Task: estimate the DFT (LDA) result for SnSiO₄ (Cmmm, no. 65).
Answer: volume 9.7 Å³/atom

Q: What does rigid-ion Morse (force field) give for GeSi2O6 (C2)?
A: The volume is 13.7 Å³/atom.

Q: What does DFT (LDA) give for Sb2GaAs3 (P3m1)?
A: The volume is 28.2 Å³/atom.

Q: What does DFT (PBEsol) give for Cu₂InGaTe₄ (I-4, no. 82) (+3% uniaxial strain along [001])?
A: The volume is 28.3 Å³/atom.

Task: estimate the EAM (force field) result for Pt₃NiAl₄ (R3, no. 146) (-1.2% biaxial strain in the (0001) plane).
Answer: volume 14.7 Å³/atom

Q: What does DFT (LDA) give for CsRbCl₂ (P-3m1, no. 164) (+3% biaxial strain in the (0001) plane)?
A: The volume is 36.2 Å³/atom.

Task: estimate the PET-MAD-S 1.6 (machine-learned potential) result for BaSrRuO₄ (I4mm, no. 107) (-1% biaxial strain in the (001) plane).
Answer: volume 14.2 Å³/atom

Q: What does GFN1-xTB (tight binding) give for SnSi₃C₂Ge₂ (P3m1, no. 156)?
A: The volume is 17.5 Å³/atom.

Task: estimate the DFT (PBE) result for L10 CoPt (P4/mmm).
Answer: volume 13.5 Å³/atom
Experimentally, it has a volume of 13.34 Å³/atom (diffraction).

Q: What does r2SCAN+rVV10 give for AlSb (F-43m)?
A: The volume is 29.3 Å³/atom.
Measurements on it find a volume of 28.86 Å³/atom (diffraction).

Q: What does PBE+D3(BJ) give for CuInBr₄ (C2/m, no. 12) (at 1 GPa)?
A: The volume is 25.6 Å³/atom.

Task: estimate the MACE-MPA-0 (machine-learned potential) result for NbVN₂ (Pmma, no. 51).
Answer: volume 9.8 Å³/atom

Q: What does DFT (PBEsol) give for cubic GeTe (Fm-3m, no. 225)?
A: The volume is 26.9 Å³/atom.
Experiment gives it a volume of 27.27 Å³/atom (diffraction).

Q: What does DFT (PBEsol) give for BaPbTi₂O₆ (P4/mmm, no. 123)?
A: The volume is 12.3 Å³/atom.

Task: estimate the DFT (PBE) result for Li₂PbSn (P4/mmm, no. 123) (+1.5% uniaxial strain along [110]).
Answer: volume 21.8 Å³/atom

Q: What does DFT (PBE) give for Er₄Ni₃B₆ (R-3m, no. 166)?
A: The volume is 13.7 Å³/atom.

Q: What does DFT (PBE) give for ScNbO₄ (P-4m2, no. 115)?
A: The volume is 10.8 Å³/atom.

Task: estimate the DFT (PBE) result for Li₂AgBi (Cmcm, no. 63).
Answer: volume 21.8 Å³/atom
In experiments on Li2AgBi (F-43m), the volume is 19.10 Å³/atom (diffraction).

Q: What does MACE-MPA-0 (machine-learned potential) give for rock salt HfC (Fm-3m, no. 225) (+3% biaxial strain in the (110) plane)?
A: The volume is 13.1 Å³/atom.

Q: What does PET-OMat-S (machine-learned potential) give for IrCo₂Al₆ (P4/mmm, no. 123) (at 4 GPa)?
A: The volume is 15.3 Å³/atom.

Task: estimate the SevenNet-0 (machine-learned potential) result for Nb₃W₃C₂N₄ (Cm, no. 8).
Answer: volume 10.8 Å³/atom

Task: estimate the DFT (PBEsol) result for Al₂Sc₃N₅ (R-3m, no. 166).
Answer: volume 10.0 Å³/atom

Task: estimate the SevenNet-l3i5 (machine-learned potential) result for AlBN2 (R3m).
Answer: volume 8.4 Å³/atom

Task: estimate the PET-MAD-S 1.6 (machine-learned potential) result for W₂MoSi₆ (C222, no. 21) (-1% biaxial strain in the (010) plane).
Answer: volume 13.1 Å³/atom

Q: What does DFT (PBE) give for LiGe₂C₄ (Amm2, no. 38)?
A: The volume is 12.7 Å³/atom.

Task: estimate the DFT (r2SCAN) result for Pd3HgC (Pm-3m).
Answer: volume 14.6 Å³/atom

Q: What does DFT (r2SCAN) give for HfTiMo₂C₄ (C2/m, no. 12) (-3% uniaxial strain along [010])?
A: The volume is 10.6 Å³/atom.

Q: What does DFT (LDA) give for AlTaCl8 (P2)?
A: The volume is 24.9 Å³/atom.

Q: What does PET-OMAD-S (machine-learned potential) give for MgZnSSe (P3m1) (+1.5% biaxial strain in the (0001) plane)?
A: The volume is 22.9 Å³/atom.

Task: estimate the DFT (PBEsol) result for Be3MnAu3Li (R3).
Answer: volume 12.8 Å³/atom

Task: estimate the DFT (PBEsol) result for Ag₆SnSb (Pmm2, no. 25).
Answer: volume 18.4 Å³/atom

Q: What does AM05 give for Rb2GeS3 (C2/m) (+4.5% biaxial strain in the (001) plane)?
A: The volume is 33.8 Å³/atom.
Experiment gives unstrained Rb2GeS3 (C2/m) a volume of 30.40 Å³/atom (296 K, diffraction).